{"formula": "CO2", "sg": "P4_2/mnm, No. 136", "xc": "LAK", "theoretical electronic band gap [eV]": 6.84}
{"formula": "Fe4Ni5", "sg": "I4/m, No. 87", "case": "at 10 GPa", "xc": "PBEsol", "net spin moment [μB per atom]": 1.46}
{"formula": "Sr10N4SeS3", "sg": "P1", "case": "-1% biaxial strain in the (010) plane", "xc": "r²SCAN", "cell volume per atom [A^3/atom]": 25.1}
{"formula": "ScIrNiGe2", "sg": "I-4m2, No. 119", "case": "on the lattice of ScCoNiGe2", "xc": "r²SCAN", "DOS within ~0.2 eV of E_F [states/eV per atom]": 0.581}
{"formula": "fcc Rh", "case": "-1% uniaxial strain along [110]", "xc": "MEAM (force field)", "energy relative to the unstrained structure [meV atom⁻¹]": 1.835, "σ (uniaxial, tension positive) [GPa]": -4.346}
{"formula": "Mo2Ag2CoAl3", "sg": "P4mm, No. 99", "xc": "PBEsol", "theoretical electronic band gap [eV]": 0.00}
{"formula": "CeAuOS", "sg": "Cmme", "case": "+3.6% shear strain between [010] and [001]", "xc": "PBEsol", "theoretical electronic band gap [eV]": 0.00}
{"formula": "FeIn2S4", "sg": "I-4, No. 82", "case": "-1.5% biaxial strain in the (110) plane, other dimensions held", "xc": "r²SCAN", "mean nearest-neighbor separation [Å]": 2.366, "distance from iron to the closest atom in its first coordination shell [Å]": 2.322, "maximum first-shell bond length around iron [Å]": 2.327}
{"formula": "CdHg2Zn2Se5", "sg": "R3m, No. 160", "case": "R3m order with 25% unlike pairs", "xc": "GAM", "remark": "doubtful: it includes the strain energy of another functional's geometry", "energy difference ΔE with respect to the R3m arrangement having 0% dissimilar-atom pairs [meV atom⁻¹]": -0.425}
{"formula": "Cd2Zn2SeTe3", "sg": "P-4m2, No. 115", "xc": "PBEsol", "k (193 nm)": 2.348}
{"formula": "BiNS2F6", "sg": "Cmmm, No. 65", "xc": "r2SCAN+D3(BJ)", "remark": "doubtful: two programs disagree under rev-vdW-DF2", "directionally averaged hole effective mass (harmonic mean) [m₀]": 1.202}
{"formula": "CaLaIn4", "sg": "F-43m", "xc": "r²SCAN", "DOS within ~0.2 eV of E_F [states/eV per atom]": 0.647}
{"formula": "ZnInAsTe", "sg": "R3m, No. 160", "xc": "PBEsol", "remark": "doubtful: the gap is so narrow that the bands may be inverted", "conduction-band effective mass [m₀]": 0.03}
{"formula": "Ti2SnS3Se3", "sg": "P3m1, No. 156", "case": "on the lattice of Hf2SnS3Se3", "xc": "HSE12s", "theoretical electronic band gap [eV]": 0.75}
{"formula": "GeF4", "sg": "I-43m", "case": "at 2 GPa", "xc": "DD-r2SCANH", "theoretical electronic band gap [eV]": 12.14}
{"formula": "CuRhAl4", "sg": "Cmmm, No. 65", "xc": "HSE06", "remark": "doubtful: it includes the strain energy of another functional's geometry", "E_f [eV/atom]": -0.55}
{"formula": "Ge7SiC4", "sg": "P3m1", "xc": "r²SCAN", "E_f [eV/atom]": 0.58}
{"formula": "Ga2TeSe", "sg": "P-3m1, No. 164", "xc": "HSE12s", "remark": "doubtful: the result may owe much to the strain of another method's geometry", "theoretical electronic band gap [eV]": 1.07, "experiment": "GaTe0.5Se0.5 (alloy, monoclinic, C2/m): band gap 1.8 eV (nanostructure, photoluminescence)"}
{"formula": "Ag3CoCu6Al2", "sg": "Cm, No. 8", "xc": "r2SCAN+rVV10", "theoretical electronic band gap [eV]": 0.00}
{"formula": "ScZr4TiGe4", "sg": "P4/m, No. 83", "xc": "r2SCAN+SOC", "cell volume per atom [A^3/atom]": 19.0}
{"formula": "TeAsI", "sg": "P21/m", "case": "-1.2% biaxial strain in the (100) plane", "xc": "PET-OMat-S+D3(BJ) (machine-learned potential)", "cell volume per atom [A^3/atom]": 31.6}
{"formula": "RbKSrCr2O8", "sg": "R3m", "case": "+3% biaxial strain in the (0001) plane", "xc": "r2SCAN+rVV10", "cell volume per atom [A^3/atom]": 15.7}
{"formula": "Sr4Ir4Ga2SiGe", "sg": "I4mm, No. 107", "case": "+2.4% uniaxial strain along [100]", "xc": "PBEsol", "cell volume per atom [A^3/atom]": 22.8}
{"formula": "InAl2NAsP", "sg": "Pm, No. 6", "xc": "MS0", "reflectance R at λ = 589 nm [%]": 25.22, "optical constant n at 589 nm": 2.986, "k (589 nm)": 0.287, "optical constant n at 193 nm": 1.870, "k (193 nm)": 2.375}